DFT results

Task: estimate the HSE12s result for the (10-10) surface of Cd₆SSe₅ (space group P31m) (12.8 Å film).
Answer: theoretical lowest direct bandgap 2.287 eV

Task: estimate the r²SCAN result for an isolated sheet of SnS (tin sulfide) (space group Cmc2₁) (2 layers).
Answer: theoretical lowest direct bandgap 1.764 eV
As measured, bulk SnS (orthorhombic puckered-layer (Pmcn), Pnma) has a smallest direct gap of 1.28 eV (300 K, polarized reflection/transmission).

Task: estimate the r²SCAN result for the (100) surface of BiSO₃F (space group P2₁/m) (9.1 Å film).
Answer: theoretical lowest direct bandgap 4.226 eV

Q: What does r2SCAN+D3(BJ) give for a sheet of WMoS3Te (space group Pm) (1 layer)?
A: The theoretical lowest direct bandgap is 1.554 eV.

Task: estimate the HSE06 result for the (110) surface of BeHgS2 (space group I-42d) (3.8 Å film).
Answer: theoretical lowest direct bandgap 3.561 eV

Q: What does HSE06 give for the (100) surface of Li₂AcBS₄ (space group I-42m) (6.3 Å film)?
A: The theoretical lowest direct bandgap is 2.905 eV.

Task: estimate the HSE06 result for the (001) surface of BaWO4 (space group P21/m) (14.6 Å film).
Answer: theoretical lowest direct bandgap 4.097 eV

Q: What does HSE06 give for the (110) surface of Tl₄ZrTe₄ (thallium zirconium telluride) (space group C2/m) (4.0 Å film)?
A: The theoretical lowest direct bandgap is 1.307 eV.

Task: estimate the rev-vdW-DF2 result for the (11-20) surface of Ba2AuO2I (space group R-3m) (4.3 Å film).
Answer: theoretical lowest direct bandgap 1.968 eV

Q: What does HSE06 give for the (001) surface of YScN₂ (yttrium scandium nitride) (space group I4₁/amd) (11.6 Å film)?
A: The theoretical lowest direct bandgap is 1.076 eV.

Q: What does r2SCAN+rVV10 give for the (100) surface of Ag2TeS (space group Cmc21) (6.7 Å film)?
A: The theoretical lowest direct bandgap is 0.935 eV.

Task: estimate the HSE06 result for the (101) surface of α-TeO₂ (space group P4₁2₁2) (12.2 Å film).
Answer: theoretical lowest direct bandgap 3.734 eV
When bulk TeO2 (alpha-TeO2 (paratellurite), P41212) is measured, the smallest direct gap is 3.79 eV (powder, diffuse reflectance spectroscopy).

Q: What does optB86b-vdW give for a (001) slab of NaSbS₂ (about 11 Å thick, with Ag for the outermost Na)?
A: The theoretical lowest direct bandgap is 0.398 eV.

Q: What does r2SCAN+rVV10 give for an isolated sheet of PbCdSn₂S₄ (lead cadmium tin sulfide) (space group Pm) (1 layer)?
A: The theoretical lowest direct bandgap is 0.813 eV.

Q: What does HISS give for Cs3Rb2CuSb2 (space group R-3m)?
A: The theoretical lowest direct bandgap is 2.030 eV.

Task: estimate the HISS result for a (110) slab of ordered Mg₀.₅Zn₀.₅Te (about 11 Å thick, with S for the outermost Te).
Answer: theoretical lowest direct bandgap 2.778 eV